HSE06@PBE predicts that trigonal ordered W0.25Mo0.75S1.5Se0.5 (#156) has a calculated widest gap near the Fermi level of 0.841 eV and a calculated gap between filled and empty levels of 0.841 eV.
DFT (LDA) predicts that Sb substituting for Te (next to 3 W) in WMoTe4 (P-6m2) (under +1% of biaxial strain in the (0001) plane, 1 in 16) (remark: doubtful: it includes the strain energy of another functional's geometry) has a substitution energy of 1.10 eV.
DFT-PBEsol predicts that the (111) facet of delta′-Al3Li (slab thickness = 11.6 Å) has a work function of 4.05 eV.
PET-MAD-S 1.6 (machine-learned potential) gives orthorhombic BiSeI (#62) a volume of 35.0 Å³/atom. In experiments on it, the volume is 32.34 Å³/atom (293 K, diffraction).
SevenNet-0 (machine-learned potential) gives the In_Al^{0} defect (next to 4 As) in monoclinic ordered Al0.75In0.25P0.25As0.75 (#6) (32-atom supercell, elemental reference states) a formation energy of 0.72 eV.
PET-OMAD-S (machine-learned potential) gives a neutral H interstitial in Ti2TaNbB8 (Pmmm) (24-atom cell, from the pure elements) a formation energy of 1.38 eV.
PW91 predicts that cubic CuZnY2 (#225) has a formation energy of -0.32 eV/atom.
DFT-PBEsol gives CdHgS2 (R3m) (remark: doubtful: it includes the strain energy of another functional's geometry) a formation energy of -0.42 eV/atom.
PET-OMat-S (machine-learned potential) gives trigonal TaSi3C4 (#156) an elastic constant C44 of 72.69 GPa, a Poisson's ratio (Hill average) of 0.258, a longitudinal speed of sound in a polycrystal of 7.873 km/s, a transverse speed of sound in a polycrystal of 4.499 km/s and an elastic Debye temperature of 660.7 K.
DFT (r2SCAN) predicts that a sheet of BN (P-6m2) (1 layer) has an electron affinity of 0.80 eV. Experimentally, BN (cubic, F-43m) has an electron affinity of -0.3 eV.
PET-OMat-S (machine-learned potential) predicts that As substituting for Si in Ge3Si (P3m1) (1 in 9) has a substitution energy of 0.14 eV.
DFT (r2SCAN) gives the (11-20) facet of rhombohedral ordered Ga0.8Al0.2As (#160) (slab thickness = 6.1 Å) an electron affinity of 4.75 eV.